First-principles data

ordered In0.4Ga0.6N (R3m) by DFT (r2SCAN) → calculated max. energy gap near E_F 0.528 eV, calculated ε(lowest unoccupied) − ε(highest occupied) 0.528 eV; vs observed: In0.4Ga0.6N (alloy, P63mc): band gap = 2.05 eV (film, optical transmission)
NbO6RuSr2 (I4/m) by DFT-PBE → near-Fermi-level density of states (DOS, window half-width ≈ 0.4 eV) 0.289 states/eV per atom, spin polarization near the Fermi level -59.38 %, maximum site-projected spin moment 0.794 Bohr magnetons
AgAlO2 (Pna21) by DFT-PBEsol → calculated minimum direct band gap 0.959 eV
Ge2Pt (Pnnm) by BLYP → near-Fermi-level density of states (DOS, window half-width ≈ 0.2 eV) 0.378 states/eV per atom